First-principles data

## BaTiSb₂ (I4/mmm, #139)
SevenNet-l3i5 (machine-learned potential) results
formation enthalpy: -0.69 eV per atom

## TaVN2 (Pmm2)
DFT-PBE results
softest optical mode frequency at q = 0 (negative if unstable): 235.7 cm-1

## MgHg₂CoO₄ (Cm, #8)
optB88-vdW results
DOS within ~0.4 eV of E_F: 0.434 states/eV per atom
max. atomic spin moment m_s: 2.386 μB

## orthorhombic SrZrO₃ (Pnma, #62)
DFT-r2SCAN results
length of lattice vector a: 5.844 angstrom
lattice constant b: 8.218 angstrom
cell length c: 5.801 angstrom
density ρ: 5.408 g/cm3
average distance from each atom to its closest neighbor: 2.187 angstrom
shortest Sr–neighbor distance in the first coordination shell: 2.528 angstrom
lab value: a = 4.101 Å (perovskite, on the paper's own axes), density 5.45 g/cm³

## Mg₂Si (Fm3̄m, #225)
r²SCAN+D3(BJ) results
Voigt–Reuss–Hill shear modulus: 53.62 GPa
Young's modulus (Voigt–Reuss–Hill average): 124.6 GPa
C11: 133.5 GPa
C12: 25.50 GPa
C44: 53.38 GPa
lab value: shear modulus 47.6 GPa (Voigt average from measured stiffnesses), Young's modulus 110 GPa (resonant ultrasound), C11 121 GPa, C12 22 GPa (300 K), C44 46.4 GPa

## TaNb3C4 (Pm-3m)
DFT-PBE results
DOS within ~0.2 eV of E_F: 0.351 states/eV per atom

## KTiPI (R3m, #160)
DFT-PBEsol results
total magnetic moment per atom: 0.25 Bohr magnetons per atom

## Sr₂TiNbO₆ (P4/mmm, #123), (001) biaxial strain, ε = +1%
DFT-PBEsol results
strain component in the direction normal to (001): -0.524 %

## Cs₂TiBr₃I₃ (R3m, #160)
DFT-PBEsol results
formation enthalpy: -1.52 eV per atom

## ordered Ga₀.₅Al₀.₅N (P3m1, #156), (112̄0) biaxial strain, ε = -1.6%
DFT-PBE results
softest optical mode frequency at q = 0 (negative if unstable): 114.7 cm-1
mean high-frequency relative permittivity: 5.127
polarization-averaged long-wavelength refractive index: 2.264
lab value: Ga0.5Al0.5N (alloy, P63mc): electronic permittivity 4.4 (film, in the basal plane, infrared ellipsometry)

## high quartz (SiO₂), (101̄0) biaxial strain, ε = +2.4%
DFT-r2SCAN results
average in-plane normal stress (+ tensile, − compressive): 5.318 GPa

## 4H-Ge, (0001) biaxial strain, ε = -2%
DFT-PBE results
atomic volume: 23.2 Å³ per atom
lab value: unstrained Ge (Fd-3m): volume 22.63 Å³/atom (298 K, diffraction)

## KZn₂BO₃Cl₂ (R32, #155)
DFT-PBEsol results
length of lattice vector a: 4.955 angstrom
cell length c: 25.81 angstrom
density ρ: 2.720 g/cm3
average distance from each atom to its closest neighbor: 1.893 angstrom
shortest O–neighbor distance in the first coordination shell: 1.377 angstrom
maximum first-shell bond length around oxygen: 1.377 angstrom
lab value: a = 4.962, c = 26.386 Å (293 K, X-ray diffraction)

## ZnTe (F-43m)
DFT-r2SCAN results
atomic volume: 28.6 Å³ per atom
lab value: volume 28.08 Å³/atom (diffraction)

## Mg2CdCaSe4 (Cm), +3% biaxial strain in the (001) plane
GLLB-SC results
average electron effective mass: 0.24 mₑ

## ordered SnS₁.₂₅Se₀.₇₅ (Cm, #8), (001) biaxial strain, ε = -1.5%
DFT-PBE results
theoretical bandgap: 0.55 eV
lab value: unstrained SnS1.25Se0.75 (alloy, P-3m1): optical gap 1.71 eV (300 K, piezoreflectance)